When beta-Ge3N4 in P63/m (+2.4% uniaxial strain along [0001]) is calculated with HSE06@PBE, the calculated electronic band gap is 3.09 eV.

We ran PBE0+D4 on w-BN in P63mc (+1% uniaxial strain along [0001]) and found that its calculated electronic band gap is 7.28 eV. Measurements on unstrained BN (hexagonal layered, P63/mmc) find a band gap of 6.08 eV (two-photon excitation spectroscopy).

We ran DFT-HSE06 on InSbSe2Te in R3m (remark: doubtful: the step to a band edge, which was taken from another method's bands, may not hold here) and found that its calculated electronic band gap is 0.47 eV.

We ran DFT-PBEsol on Ag4FCl3 in P4/mmm (+0.5% biaxial strain in the (110) plane) and found that its calculated electronic band gap is 0.46 eV.

We ran HSEsol on MgZnO2 in P-4m2 (at 15 GPa) and found that its calculated electronic band gap is 3.91 eV. In the lab, Mg0.5Zn0.5O (alloy) shows a band gap of 4.5 eV (film).

When orthorhombic zinc germanium dinitride (biaxially strained by +2.4% in the (001) plane) is calculated with HSE06@PBE, the calculated electronic band gap is 2.72 eV. When unstrained ZnGeN2 (orthorhombic, Pna21) is measured, the band gap is 3.3 eV.

When WGeO4 in P2_13 is calculated with revPBE, the calculated electronic band gap is 3.62 eV.

When BaSrZr2O6 in P4/mmm is calculated with HSE06@PBE, the calculated electronic band gap is 5.17 eV.

We ran DFT (LDA) on W4Se5Te3 in P3m1 (+1.5% biaxial strain in the (0001) plane, other dimensions held) and found that its calculated electronic band gap is 0.00 eV.

When InB7N8 in Amm2 is calculated with DFT (LDA), the calculated electronic band gap is 0.34 eV.

We ran DFT-PBE on BiAlPAs in Cc (remark: doubtful: the gap is so narrow that the bands may be crossed or inverted) and found that its calculated electronic band gap is 0.09 eV.

When SiPS3 in Pc is calculated with r2SCAN+rVV10, the calculated electronic band gap is 1.84 eV.